Calculated properties

When GaIn₂YN₄ (I4/mmm) is calculated with MACE-MPA-0 (machine-learned potential), the atomic volume is 12.8 Å3/atom.

We ran optB86b-vdW on a 2D form of MoTiWS₆ and found that its VBM depth below vacuum is 6.26 eV.

We ran HSE06 on LaScO3 (P3m1) and found that its computed band gap Eg is 5.06 eV. As measured, LaScO3 (Pnma) has a band gap of 6.0 eV (onset of optical conductivity).

We ran PBE on GaAlSc₂O₆ (Cm) ((010) plane strained biaxially by +1.2%) (remark: doubtful) and found that its mh* (harmonic average over directions) is 2.513 m₀.

We ran PBEsol on Te₂GeO₆ (P2₁/c) and found that its d_min(Ge–first shell) is 1.890 Å and its longest Ge bond length in the first coordination shell is 1.906 Å.

We ran PBE on CoCrO₄ (cobalt chromate) (Cmcm) ((010) plane strained biaxially by +1.6%) (remark: doubtful) and found that its density of states N(E) averaged over approximately EF ± 0.4 eV is 0.551 states/eV per atom and its spin polarization around the Fermi energy is -86.91 %.

We ran PBE on BaS (barium sulfide) (P6₃/mmc) ([1-100] axis strained uniaxially by +1.6%) (remark: without LO-TO splitting) and found that its ω_max(Γ) is 234 cm^-1. When unstrained BaS (Fm-3m) is measured, the highest zone-centre phonon is 150 cm⁻¹ (infrared reflection TO mode).

We ran PBEsol on cubic perovskite PbSnO3 (Pm-3m) (remark: without LO-TO splitting) and found that its ω_max(Γ) is 677 cm^-1.